Simulation summary

* rhombohedral Bi2Se3 (R-3m, rhombohedral): r²SCAN length of lattice vector c 30.222 Å; vs measured: a = 4.14, c = 28.701 Å (rhombohedral, 300 K, hexagonal setting, powder XRD)
* Cr5B3 (I4/mcm, tetragonal): r²SCAN length of lattice vector c 9.868 Å; vs measured: a = 5.478, c = 10.092 Å (powder, X-ray diffraction)
* MnPSe3 (R-3, rhombohedral): r²SCAN length of lattice vector c 20.977 Å; vs measured: a = 6.38, c = 20.023 Å (295 K, powder X-ray diffraction)
* NaInO2 (R-3m, rhombohedral): HSE06 length of lattice vector c 16.405 Å; vs measured: a = 3.235, c = 16.35 Å (CsCl2I type)